{"compound": "TiAu2Zn", "space_group": "P4/mmm", "system": "fixed TiAu2Al cell", "method": "PBEsol+SOC", "theoretical band gap [eV]": 0.00}
{"compound": "Ge3SnSeTe3", "space_group": "R3m", "method": "r²SCAN", "enthalpy of formation [eV atom⁻¹]": -0.12}
{"compound": "beta-polonium", "method": "LDA", "remark": "doubtful", "V/N [Å3/atom]": 35.9, "observed": "volume 36.61 Å³/atom (diffraction)"}
{"compound": "XeF2 (xenon difluoride)", "space_group": "I4/mmm", "system": "+1.5% uniaxial deformation along [001]", "method": "LDA", "theoretical lowest direct band-gap energy E_dir [eV]": 2.181}
{"compound": "Ti6Al2O", "space_group": "Fm-3m", "system": "fixed Ti6In2O cell", "method": "r²SCAN", "remark": "doubtful: the gap is so narrow that the bands may be crossed or inverted", "theoretical lowest direct band-gap energy E_dir [eV]": 0.162}
{"compound": "CS2 (carbon disulfide)", "space_group": "P4_2/mnm", "system": "under 2 GPa pressure", "method": "HSE06+D3", "theoretical band gap [eV]": 3.36}
{"compound": "CuNi2In", "space_group": "I-4m2", "system": "fixed PtNi2In cell", "method": "AM05", "N(E) within ~0.2 eV of E_F [states/eV per atom]": 0.681, "Fermi velocity averaged over the Fermi surface [10⁵ m/s]": 4.303, "largest local magnetic moment (spin contribution) [μ_B]": 0.000}
{"compound": "Cr2AlC (chromium aluminum carbide)", "space_group": "R3m", "method": "r²SCAN", "V/N [Å3/atom]": 10.9}
{"compound": "ZrSn3S7Se", "space_group": "R3m", "method": "r²SCAN", "V/N [Å3/atom]": 24.2}
{"compound": "CeAs5", "space_group": "P2_1/m", "system": "under 3 GPa pressure", "method": "HISS", "N(E) within ~0.4 eV of E_F [states/eV per atom]": 0.143, "largest local magnetic moment (spin contribution) [μ_B]": 0.977}
{"compound": "CsNa2AsSe4", "space_group": "I-42m", "method": "PBEsol", "remark": "doubtful", "average ε_∞": 4.734, "static refractive index n(0) averaged over directions": 2.176}
{"compound": "ScZrP2", "space_group": "R-3m", "system": "+2.4% uniaxial deformation along [0001]", "method": "r²SCAN", "N(E) within ~0.2 eV of E_F [states/eV per atom]": 0.377, "Fermi velocity averaged over the Fermi surface [10⁵ m/s]": 6.371, "energy relative to the unstrained structure [meV/atom]": 4.781, "σ (uniaxial, tension positive) [GPa]": 3.542}
{"compound": "Zr2Ni4ZnAl", "space_group": "P-3m1", "method": "r²SCAN", "second-order elastic constant C33 [GPa]": 241.5, "second-order elastic constant C44 [GPa]": 55.43, "Poisson's ratio (Voigt–Reuss–Hill average)": 0.335, "longitudinal wave velocity of the polycrystalline aggregate [km s⁻¹]": 5.677, "polycrystalline shear wave velocity [km s⁻¹]": 2.826, "Debye temperature Θ_D from the average sound velocity [K]": 388.4}
{"compound": "Nb4InSnC2", "space_group": "P-6m2", "method": "PBEsol", "second-order elastic constant C33 [GPa]": 271.4, "second-order elastic constant C44 [GPa]": 109.8, "Poisson's ratio (Voigt–Reuss–Hill average)": 0.269, "longitudinal wave velocity of the polycrystalline aggregate [km s⁻¹]": 5.941, "polycrystalline shear wave velocity [km s⁻¹]": 3.338, "Debye temperature Θ_D from the average sound velocity [K]": 443.4}
{"compound": "TaPt", "space_group": "Pm-3m", "method": "AM05", "N(E) within ~0.2 eV of E_F [states/eV per atom]": 1.368, "Fermi velocity averaged over the Fermi surface [10⁵ m/s]": 4.450}
{"compound": "La2NiVO6", "space_group": "R-3", "method": "HSE06", "remark": "not the ground state", "volumetric mass density [g/cm³]": 6.827, "mean distance to the closest neighbouring atom [Å]": 2.027, "length of lattice vector a [Å]": 5.562, "lattice parameter c [Å]": 13.17, "avg. NN distance at the V site (6 neighbors) [Å]": 1.918}
{"compound": "YCr2Si2", "space_group": "I4/mmm", "method": "AM05", "N(E) within ~0.2 eV of E_F [states/eV per atom]": 0.510, "largest local magnetic moment (spin contribution) [μ_B]": 2.147}
{"compound": "GaAlNBi", "space_group": "Pmn2_1", "system": "(010)-plane biaxial strain: +3.6%, cell clamped out of plane", "method": "HSE06+D3(BJ)", "N(E) within ~0.2 eV of E_F [states/eV per atom]": 0.252}
{"compound": "V2C", "space_group": "P-3m1", "method": "PBEsol", "lowest zone-center optical phonon frequency (negative if imaginary) [cm-1]": 222.1}
{"compound": "ZrSn3S7Te", "space_group": "P3m1", "system": "fixed TiSn3S7Te cell", "method": "HSE06", "theoretical band gap [eV]": 0.00}
{"compound": "Mo2Co5Rh", "space_group": "Amm2", "method": "MS-PBEl", "N(E) within ~0.2 eV of E_F [states/eV per atom]": 0.670, "spin polarization near the Fermi level [%]": 21.23, "largest local magnetic moment (spin contribution) [μ_B]": 0.856}
{"compound": "C6Cl6 (hexachlorobenzene)", "space_group": "P2_1/c", "method": "LDA", "remark": "doubtful", "conduction-band effective mass [m0]": 4.67}
{"compound": "Heusler FeCo2Ge", "space_group": "Fm-3m", "system": "+2% biaxial strain in the (001) plane", "method": "PBEsol", "remark": "doubtful: the average over energy may be far from the value at the Fermi level itself, and can even change the other way", "N(E) within ~0.2 eV of E_F [states/eV per atom]": 1.178}
{"compound": "Ga (gallium)", "space_group": "Pm-3n", "method": "HSE06", "theoretical band gap [eV]": 0.00, "observed": "Ga (Cmce): band gap 0 eV (a metal, no gap)"}